First-principles data

When ordered In₀.₅Ga₀.₅As (space group P3m1, trigonal) is calculated with r2SCAN (remark: without LO-TO splitting), the highest zone-center phonon frequency is 260 cm-1.
When ordered CsSn₂Cl₂.₅Br₂.₅ (space group Cm, monoclinic) (+1.2% axial strain in the [100] direction) is calculated with PET-OMAD-S (machine-learned potential), the energy relative to the unstrained cell is 0.561 meV/atom and the uniaxial stress, positive in tension is 0.315 GPa.
When Zn3HgSTe3 (space group P3m1) is calculated with rVV10, the calculated band gap is 0.00 eV.
When Ni2GeSi (space group P21/m) (+2% biaxial strain in the (001) plane) is calculated with PBEsol, the density of states within about 0.2 eV of the Fermi level is 0.264 states/eV per atom and the mean in-plane stress, positive in tension is 5.021 GPa.
We ran PBE on alpha-cristobalite silicon(IV) oxide and found that its bulk modulus is 16 GPa. Measurements on it find a bulk modulus of 16.4 GPa (Hill average of Brillouin-scattering elastic constants).
When Cu₃Fe₂CoO₆ (space group C2/m, monoclinic) is calculated with PBE+U, the lattice constant a is 15.95 Å, the lattice constant b is 2.935 Å, the lattice constant c is 5.676 Å and the β of the conventional cell is 108.6 °.
When Ca₂AlTaO₆ (space group P4/mmm, tetragonal) is calculated with MACE-MPA-0 (machine-learned potential), the shear modulus (Hill average) is 97.06 GPa, the Young's modulus (Hill average) is 246.9 GPa, the elastic constant C11 is 369.1 GPa, the elastic constant C12 is 98.41 GPa, the elastic constant C13 is 102.8 GPa and the elastic constant C33 is 286.0 GPa.
We ran SevenNet-0 (machine-learned potential) on rutile germanium(IV) oxide and found that its volume is 9.7 Å³/atom. As measured, it has a volume of 9.23 Å³/atom (diffraction).
When ordered Sn₀.₂₅Ge₀.₇₅ (space group P3m1, trigonal) ([1-100]–[0001] shear strain: +3%) is calculated with r2SCAN, the calculated band gap is 0.00 eV.
We ran PBE on ordered Ba₀.₅Sr₀.₅HfO₃ (space group Imm2, orthorhombic) (remark: doubtful) and found that its hole mass (harmonic mean over directions) is 2.172 m_e.
We ran WC on 2H-copper aluminum dioxide and found that its volume is 10.0 Å³/atom. Experimentally, it has a volume of 9.99 Å³/atom (diffraction).
When CrB-type yttrium monosilicide is calculated with PBE, the volume is 21.7 Å³/atom.
We ran HSE06 on ordered GaTe₀.₂₅Se₀.₆₂₅S₀.₁₂₅ (space group Pm, monoclinic) and found that its calculated band gap is 1.37 eV.
When CuMnTe2 (space group R-3m) is calculated with SevenNet-0 (machine-learned potential), the elastic constant C44 is 29.12 GPa, the Poisson's ratio (Hill average) is 0.326, the longitudinal speed of sound in a polycrystal is 3.657 km/s, the transverse speed of sound in a polycrystal is 1.858 km/s and the elastic Debye temperature is 221.9 K.
We ran r2SCAN on Ag₂LiScCl₆ (space group Fm-3m, cubic) (under 6 GPa pressure) and found that its hole mass (harmonic mean over directions) is 1.160 m_e.
We ran PET-OMat-S (machine-learned potential) on Fe₆PtNi (space group P4/mmm, tetragonal) (remark: doubtful: it relaxed to a cell whose proportions differ from the given one's by over 8%) and found that its bulk modulus is 135 GPa.
We ran PBEsol on Cs₂YAgCl₆ (space group Fm-3m, cubic) (biaxially strained by +2% in the (001) plane, cell otherwise fixed) and found that its mean electron effective mass is 0.38 m_e.
When ordered PbZr₀.₅Ti₀.₅O₃ (space group P4mm, tetragonal) (-3% [110] uniaxial strain, lateral dimensions fixed) is calculated with PBE, the hole mass (harmonic mean over directions) is 0.529 m_e, the energy relative to the unstrained cell is 9.727 meV/atom and the uniaxial stress, positive in tension is -7.059 GPa.
We ran SevenNet-0 (machine-learned potential) on ZrNiSn (zirconium nickel stannide) (space group P-62m, hexagonal) and found that its lowest optical phonon at the zone centre (negative if imaginary) is 62.78 cm⁻¹.
We ran HSE06 on AgNbO3 (space group Fd-3m) and found that its calculated smallest direct gap is 3.141 eV. Measurements on AgNbO3 (Pbcm) find an optical gap of 2.8 eV (roughly, at an unstated temperature, by optical absorption, on a polycrystal).
We ran optB88-vdW on NiAl₂ (space group P-3m1, trigonal) (-1.6% axial strain in the [0001] direction) and found that its density of states within about 0.2 eV of the Fermi level is 0.404 states/eV per atom.
When Ag5CuSn2 (space group Pmm2) is calculated with r2SCAN, the lattice constant a is 4.719 Å, the lattice constant b is 5.897 Å, the lattice constant c is 5.198 Å, the density is 9.647 g/cm³ and the mean distance to the nearest neighbour is 2.887 Å.
When TiNb2MoC2 (space group Cm) is calculated with PBE (remark: doubtful: it includes the strain energy of another functional's geometry), the formation energy is -0.51 eV/atom.
We ran PBEsol on MoReS₄ (space group Cm, monoclinic) (remark: doubtful: it includes the strain energy of another functional's geometry) and found that its formation energy is -0.68 eV/atom.